{"compound": "3R-calcium disilicide", "space_group": "R-3m", "system": "+2.4% uniaxial strain along [1-100], other dimensions held", "method": "PET-OMat-S (machine-learned potential)", "E_strained − E_unstrained [meV atom⁻¹]": 5.180, "longitudinal stress in uniaxial tension (+) or compression (−) [GPa]": 2.903}
{"compound": "rutile tin dioxide", "space_group": "P4_2/mnm", "method": "GGA-PBEsol", "C33 [GPa]": 406.0, "C44 [GPa]": 89.66, "Poisson's ratio from the Hill-averaged bulk and shear moduli": 0.301, "experiment": "C33 449 GPa (single crystal, ultrasonic pulse superposition), C44 103.7 GPa (single crystal), Poisson's ratio 0.29 (single crystal, Voigt-Reuss-Hill average of ultrasonic elastic constants)"}
{"compound": "zinc-blende gallium arsenide", "system": "at 2 GPa", "method": "GGA-PBEsol", "polycrystalline shear modulus in the Voigt-Reuss-Hill approximation [GPa]": 44.01, "Young's modulus (Voigt–Reuss–Hill average) [GPa]": 111.3, "C11 [GPa]": 118.8, "C12 [GPa]": 58.66, "C44 [GPa]": 56.79, "experiment": "GaAs (F-43m): C44 59.4 GPa (at room temperature, on a single crystal); GaAs (F-43m) at ambient pressure: Young's modulus 116 GPa; GaAs (zinc blende, F-43m) at ambient pressure: C11 118.8 GPa; GaAs (zincblende, F-43m) at ambient pressure: shear modulus 48.8 GPa (isotropic polycrystal average), C12 53.8 GPa (300 K, recommended value)"}
{"compound": "hexagonal lithium peroxide", "space_group": "P6_3/mmc", "system": "+1.5% biaxial strain in the (11-20) plane", "method": "AM05", "calculated bandgap [eV]": 2.0, "experiment": "unstrained LiO (P63/mmc): optical gap 3.0 eV (powder, 295 K, UV/Vis diffuse reflectance)"}